With GGA-PBEsol, we obtain for Mo3Ir in Pm-3n a cell volume per atom of 15.0 A^3/atom.
With r2SCAN+SOC, we obtain for Sc4PdNi2Cu in No. 166 a cell volume per atom of 16.5 A^3/atom.
Calculations on corundum V2O3 in No. 167 (-1% isotropic strain within the (11-20) plane) with r²SCAN (remark: doubtful) yield a cell volume per atom of 10.0 A^3/atom. Experimentally, unstrained V2O3 (R-3c) has a volume of 9.86 Å³/atom (diffraction).
Calculations on TaRh5 in No. 189 with PET-MAD-S 1.6 (machine-learned potential) yield a cell volume per atom of 14.3 A^3/atom.
Calculations on ZnAlInO4 in Imma with vdW-DF yield a cell volume per atom of 12.0 A^3/atom.
Calculations on α-TiPt with MACE-MPA-0 (machine-learned potential) yield a cell volume per atom of 15.6 A^3/atom. Experimentally, TiPt (Pm-3m) has a volume of 16.26 Å³/atom (diffraction).
Calculations on TiAl2 in Cmmm with AM05 yield a cell volume per atom of 15.6 A^3/atom. In the lab, it shows a volume of 16.09 Å³/atom (diffraction).
With r²SCAN, we obtain for BaSr3Zn4In4 in No. 6 a cell volume per atom of 27.4 A^3/atom.
Calculations on SrRhNi in No. 74 with SevenNet-0 (machine-learned potential) yield a cell volume per atom of 18.4 A^3/atom.
Calculations on CdS in No. 186 with MACE-MPA-0 (machine-learned potential) yield a cell volume per atom of 26.3 A^3/atom. Measurements on CdS (F-43m) find a volume of 24.81 Å³/atom (diffraction).
With PET-MAD-S 1.6 (machine-learned potential), we obtain for hexagonal ZnTe in No. 186 (+2.4% isotropic strain within the (10-10) plane) a cell volume per atom of 29.4 A^3/atom. In the lab, unstrained ZnTe (P63mc) shows a volume of 27.59 Å³/atom (diffraction).
With GFN1-xTB (tight binding), we obtain for PbSe2 in No. 205 (-1.2% isotropic strain within the (111) plane) a cell volume per atom of 27.2 A^3/atom.
With PET-OMat-S (machine-learned potential), we obtain for ScInSe2 in P63/mmc (+2% biaxial strain in the (0001) plane) a cell volume per atom of 26.5 A^3/atom.
With r²SCAN, we obtain for LiMgBN2 in No. 119 a cell volume per atom of 12.6 A^3/atom.
Calculations on MgTe in No. 160 (under 0.5 GPa) with DFT-LDA yield a cell volume per atom of 31.9 A^3/atom. In the lab, MgTe (P63mc) at ambient pressure shows a volume of 32.42 Å³/atom (diffraction).
With r2SCAN+SOC, we obtain for LaMgAg2In2 in No. 164 a cell volume per atom of 23.8 A^3/atom.
With rVV10, we obtain for TlSnF3 in No. 148 a cell volume per atom of 20.2 A^3/atom.
With MS-PBEl, we obtain for RhRu in No. 221 (remark: doubtful) a cell volume per atom of 14.1 A^3/atom.
Calculations on 3R beta-CuCNS in R3m with vdW-DF-cx yield a cell volume per atom of 17.1 A^3/atom. As measured, CuCNS (Pbca) has a volume of 16.53 Å³/atom (diffraction).
With HSE, we obtain for InGa2Al2As5 in I-4m2 (+1.5% uniaxial strain along [110]) a cell volume per atom of 24.1 A^3/atom.
Calculations on BaMgO2 in No. 129 with GGA-PBEsol yield a cell volume per atom of 14.8 A^3/atom.
With PET-OMat-S (machine-learned potential), we obtain for TiNi4Al5 in No. 123 a cell volume per atom of 12.8 A^3/atom.
With GGA-PBEsol, we obtain for Cu2Al3GaO8 in No. 166 a cell volume per atom of 9.6 A^3/atom.
Calculations on BaRhCl6 in No. 166 with SevenNet-l3i5 (machine-learned potential) yield a cell volume per atom of 26.9 A^3/atom.
Calculations on HfZrPtSe6 in No. 156 with DFT-LDA yield a cell volume per atom of 22.2 A^3/atom.
Calculations on YZrPt4Al2 in No. 187 with GGA-PBEsol yield a cell volume per atom of 17.6 A^3/atom.
Calculations on MnAlSi in I4mm with DFT-LDA yield a cell volume per atom of 11.5 A^3/atom.
With GGA-PBEsol, we obtain for Au2ZnGeTe4 in No. 121 a cell volume per atom of 29.5 A^3/atom.
With GGA-PBEsol, we obtain for SrNiAlGe2 in No. 107 a cell volume per atom of 18.7 A^3/atom.
With SG4, we obtain for alpha-Ta2C in P-3m1 a cell volume per atom of 13.6 A^3/atom. As measured, it has a volume of 13.77 Å³/atom (293 K, diffraction).
Calculations on NaIrTe2 in No. 194 with GGA-PBEsol yield a cell volume per atom of 25.7 A^3/atom.
With TM, we obtain for MgLaCu2 in No. 225 a cell volume per atom of 19.6 A^3/atom.